formula  space group  system  functional  remark  result  lab value
marcasite LiO$_2$  -  -  DFT (r2SCAN)  -  average volume per atom 9.0 Å3/atom  volume 9.61 Å³/atom (diffraction)
In7Te10  R32  -  HSE06 with spin-orbit coupling where it matters, averaged at 300 K, over all directions  -  direction-averaged hole mass from HSE06 1.85 mₑ  -
IrPd11Au4Sn12Sb4  Cm  (100) surface  the study of adsorption in HSE06+D4 (starting from r2SCAN's structures)  on one of two sides that nearly tie  ΔE$_{ads}$ of S (HSE06-D4) -0.62 eV; hydrogen adsorption energy minus sulfur adsorption energy using HSE06 with the D4 dispersion correction 0.14 eV  -
RuTaO4  P-421m  -  DFT (r2SCAN)  -  calculated minimum direct band gap 0.58 eV  -
Lu$_2$CdSe$_4$  #62  -  r2SCAN+rVV10  -  bulk modulus 60 GPa  -
CsCu4Sn2  R-3m  -  r2SCAN+rVV10  -  bulk modulus 52 GPa  -
Ba$_3$Lu$_3$H$_2$O$_6$F  #5  -  DFT (r2SCAN)  -  elastic shear modulus 54 GPa; elastic modulus (E) 137 GPa  -
Sr8Ni11Rh  P-3m1  -  r2SCAN+rVV10  -  area-weighted mean surface energy from the Wulff construction 0.78 J/m2; surface area fraction of the dominant form on the equilibrium crystal shape 46 %; flatness of the Wulff construction 2.23; Wulff shape elongation 1; Wadell sphericity of the Wulff polyhedron 0.84; formation energy ΔE$_f$ for a 5 nm crystallite 0.131 eV/atom  -
YAu3Zn2  P63/mmc  -  DFT (r2SCAN)  -  formation energy from the elements -0.57 eV/atom  -
Ca$_2$HgO$_2$(O$_2$)  #12  -  DFT (r2SCAN)  -  formation energy from the elements -2.01 eV/atom  -
Cu$_2$GaO$_4$  #141  -  DFT (r2SCAN)  -  bulk modulus 197 GPa  -
monoclinic Li2MgSiTe2Se2  Pc, no. 7  -  DFT (r2SCAN)  -  bulk modulus 31 GPa  -
Sr$_4$Be$_4$Ge$_{19}$  #217  phosphorus dopant on a germanium site  derived from HSE06, and from a hydrogen-like model (on r2SCAN's band mass), and from the study of a defect (r2SCAN, against HSE06's band edges)  -  charged-defect formation energy of ionized phosphorus (Fermi energy at the CBM) -0.06 eV  -
Mn5NiPd20I2  P4mm  -  DFT (r2SCAN)  -  average volume per atom 16.4 Å3/atom  -
TiNi6Pt4ZnAl8  I4/mmm  -  DFT-PBEsol  -  formation energy from the elements -0.75 eV/atom  -
TiTaFeCoAs$_2$  #25  (132) surface, no spin  DFT (r2SCAN)  may be polar  surface energy 2.31 J/m2  -
Sc$_{37}$Si$_{30}$S$_7$  #65  -  DFT (r2SCAN)  -  net spin moment 0.00 μB/atom  -
Fe$_8$Co$_2$Ge  #12  -  DFT (r2SCAN)  -  maximum local magnetic moment 2.86 μ_B; magnetization 2.24 T; spin polarization ratio at the Fermi energy (absolute value) 34 %; E(lowest non-FM order) − E(FM) 62 meV per magnetic atom  -
CuTaO$_3$  #204  -  a learned potential, on a structure that the potential relaxed and DFT didn't  -  V$_{MLIP}$ (MLIP-relaxed geometry, not DFT-relaxed) 10.99 Å3/atom; energy of formation ΔE$_f$ from a machine-learned interatomic potential at the geometry optimized with that potential rather than DFT -2.245 eV/atom; ML-potential decomposition energy (negative if stable, structure relaxed by the potential and not by DFT) 82 meV atom⁻¹  -
Ba3HfO5  P3121  -  hybrid DFT (HSE06)  -  calculated minimum direct band gap 4.99 eV; calculated band gap including spin-orbit coupling 4.90 eV; ρ$_{calc}$ 6.62 g/cm^3; signed distance to the hull of all other phases (positive above) 82 meV atom⁻¹  -
TlBa$_{22}$BiTh$_8$S$_{56}$  #8  -  r2SCAN+rVV10  -  ρ$_{calc}$ 4.75 g/cm^3; crystal binding energy relative to isolated atoms 5.06 eV/atom  -
Sc$_5$As$_2$Se  #129  -  DFT (r2SCAN)  -  formation energy from the elements -1.27 eV/atom  -
Cu$_4$TiTe$_4$  #121  -  r2SCANh  -  net spin moment 0.00 μB/atom  -
Hf$_5$BN$_4$  #87  (310) surface  DFT (r2SCAN)  -  surface energy 1.72 J/m2  -